First-principles data

[HSE06 hybrid DFT] (11-20)-oriented Hf2GaN surface in R3m, rhombohedral, 7.9 Å thin film (remark: doubtful: it includes the strain energy of another functional's geometry): surface energy σ = 2.1 J/m²
[r²SCAN+SOC] (100)-oriented CaIrSn3 surface in I4mm, tetragonal, 4.7 Å thin film: work function = 4.1 eV
[DFT (PBEsol)] Ta4Mo3 in I4/mmm: DOS within ~0.4 eV of E_F = 0.850 states/eV per atom
[r2SCAN meta-GGA] RbHgF2Br in P21/m, monoclinic: theoretical smallest valence-to-conduction band gap at the same k-point = 2.905 eV
[r²SCAN+D3(BJ)-ATM] TiCu2 in P6/mmm, hexagonal: volume per atom = 13 Å^3/atom
[sX-LDA] (11-20)-oriented RbScGeBr6 surface in P312, trigonal, 14.0 Å thin film: ionization energy = 7.1 eV
[r²SCAN+rVV10] graţianite (MnBi2S4) (remark: not the ground state): largest local magnetic moment (spin contribution) = 4.481 μB
[r²SCAN+D3(BJ)] Y4CuSn8 in Pmm2, Sc substituting for Y (site 3 of 4), 1 in 8: DOS within ~0.4 eV of E_F = 0.345 states/eV per atom
[r2SCAN meta-GGA] (10-11)-oriented Y2Hf2Ir3 surface in R-3m, rhombohedral, 11.7 Å thin film: avg. NN distance r_NN = 2.724 Å, separation of the film's two opposite outermost atomic planes = 10.40 Å, minimum interatomic distance = 2.626 Å
[BEEF-vdW] ZrFe2Si in Fm-3m, cubic: theoretical width of the largest electronic gap close to E_F = 0.367 eV, theoretical HOMO-LUMO gap = 0.367 eV
[DFT (PBEsol)] Sc2Zr3C4 in C2/m, (001) surface, 14.1 Å film: DOS within ~0.2 eV of E_F = 0.467 states/eV per atom
[MACE-MPA-0 (machine-learned potential)] BaIrGeO6 in P312 (remark: not the ground state): lowest zone-center optical phonon frequency (negative if imaginary) = 76.38 1/cm
[HSE06 hybrid DFT] SrZrGeO5 in C2/c: theoretical width of the largest electronic gap close to E_F = 5.499 eV, theoretical HOMO-LUMO gap = 5.499 eV
[r2SCAN meta-GGA] BaRuO3 in P63mc: volume per atom = 15 Å^3/atom [measured: BaRuO3 (R-3m): volume = 13.78 Å³/atom (diffraction)]
[r2SCAN meta-GGA] InGaP2 in P3m1, neutral In vacancy, 36-atom cell (remark: doubtful): total magnetization of the cell = 0.248 μB, largest local magnetic moment (spin contribution) = 0.067 μB
[DFT-LDA] VCr2AlB4 in Pmmm: DOS within ~0.4 eV of E_F = 0.396 states/eV per atom